{"compound": "Ga2InAs2Sb", "space_group": "Cm, monoclinic", "method": "HSE06", "volume [Å³/atom]": 26.8}
{"compound": "orthorhombic CuGeO3", "space_group": "Pmma", "system": "-1% biaxial strain in the (001) plane", "experimental value": "unstrained CuGeO3 (Pmma): volume 11.98 Å³/atom (diffraction)", "method": "rVV10", "remark": "not the ground state", "volume [Å³/atom]": 12.2}
{"compound": "half-Heusler NiZrGe", "space_group": "F-43m, cubic", "system": "(001) biaxial strain, ε = -1.5%", "method": "SG4", "volume [Å³/atom]": 16.1}
{"compound": "HfZrSbN", "space_group": "P-6m2", "method": "r²SCAN-L", "volume [Å³/atom]": 17.2}
{"compound": "chalcopyrite AgTlSe2", "space_group": "I-42d", "experimental value": "AgTlSe2 (P-31m): volume 28.01 Å³/atom (diffraction)", "method": "AM05", "volume [Å³/atom]": 28.8}
{"compound": "ThAgLiK2O4", "space_group": "Cm, monoclinic", "method": "HSE06", "volume [Å³/atom]": 16.9}
{"compound": "Pb2AcAgSe4", "space_group": "I4/mmm, tetragonal", "method": "r²SCAN", "volume [Å³/atom]": 29.1}
{"compound": "SnBi4S7", "space_group": "P-3m1", "system": "-1.2% uniaxial strain along [11-20]", "method": "rVV10", "volume [Å³/atom]": 26.5}
{"compound": "Zn4Ni2Y", "space_group": "I4/mmm, tetragonal", "method": "SCAN+rVV10", "volume [Å³/atom]": 14.1}
{"compound": "Rh3Nb2Mg", "space_group": "P4/mmm, tetragonal", "method": "mBEEF", "volume [Å³/atom]": 15.2}
{"compound": "Al2PSbO8", "space_group": "Cmmm, orthorhombic", "method": "MACE-MPA-0 (machine-learned potential)", "volume [Å³/atom]": 9.4}
{"compound": "La2SbTe", "space_group": "P4/mmm, tetragonal", "method": "r²SCAN", "volume [Å³/atom]": 34.7}
{"compound": "Hf2WSb", "space_group": "P4/mmm", "method": "PBEsol", "volume [Å³/atom]": 19.3}
{"compound": "Al4GeO8", "space_group": "C2/m, monoclinic", "method": "rigid-ion Morse (force field)", "volume [Å³/atom]": 9.6}
{"compound": "CdRb2F4", "space_group": "I4/mmm, tetragonal", "system": "(001) biaxial strain, ε = +1.6%", "method": "r²SCAN+D3(BJ)-ATM", "volume [Å³/atom]": 19.5}
{"compound": "AlGa2CuIr2Ti3", "space_group": "Amm2, orthorhombic", "method": "SevenNet-0 (machine-learned potential)", "volume [Å³/atom]": 14.9}
{"compound": "4H-SiC", "system": "at 7.5 GPa", "experimental value": "SiC (R3m) at ambient pressure: volume 10.34 Å³/atom (diffraction)", "method": "PBEsol", "volume [Å³/atom]": 10.0}
{"compound": "Mo3V2", "space_group": "Fmmm, orthorhombic", "method": "r²SCAN+rVV10", "volume [Å³/atom]": 14.5}
{"compound": "NbAuLi", "space_group": "Cmme", "system": "at 9 GPa", "method": "HISS", "volume [Å³/atom]": 14.9}
{"compound": "PbGe2SSeTe", "space_group": "I4mm, tetragonal", "method": "GAM", "volume [Å³/atom]": 29.7}
{"compound": "ZnRh3La2", "space_group": "R-3m, rhombohedral", "method": "PET-MAD-S 1.6 (machine-learned potential)", "volume [Å³/atom]": 18.9}
{"compound": "GaB3As3Bi", "space_group": "P3m1, trigonal", "method": "MS1", "volume [Å³/atom]": 17.5}
{"compound": "anti-CdI2-type Ta2C", "system": "(11-20) biaxial strain, ε = +1.6%", "experimental value": "unstrained Ta2C (P-3m1): volume 13.77 Å³/atom (293 K, diffraction)", "method": "vdW-DF-C09", "volume [Å³/atom]": 14.0}
{"compound": "CuAgGaBO4", "space_group": "I-4", "method": "HISS", "volume [Å³/atom]": 10.4}
{"compound": "NiLaGe", "space_group": "P-6m2, hexagonal", "method": "HISS+SOC", "volume [Å³/atom]": 21.2}
{"compound": "Li2SiN2", "space_group": "I4/mmm, tetragonal", "method": "PBEsol", "volume [Å³/atom]": 13.6}
{"compound": "Co3Mo", "space_group": "I4/mmm, tetragonal", "experimental value": "Co3Mo (P63/mmc): volume 11.69 Å³/atom (diffraction)", "method": "EAM (force field)", "volume [Å³/atom]": 12.3}
{"compound": "Zn2Si", "space_group": "Fm-3m, cubic", "method": "LDA", "volume [Å³/atom]": 15.9}
{"compound": "β-PtO2", "space_group": "Pnnm", "method": "WC", "volume [Å³/atom]": 10.7}
{"compound": "SnPb4Te5", "space_group": "R-3m, rhombohedral", "method": "r²SCAN", "volume [Å³/atom]": 34.4}
{"compound": "Co2CaGe2", "space_group": "I4/mmm, tetragonal", "method": "HSE06", "volume [Å³/atom]": 15.9}
{"compound": "ordered Zr0.25Ti0.75Si", "space_group": "Cm, monoclinic", "system": "-1% uniaxial strain parallel to [100]", "method": "r²SCAN", "volume [Å³/atom]": 15.5}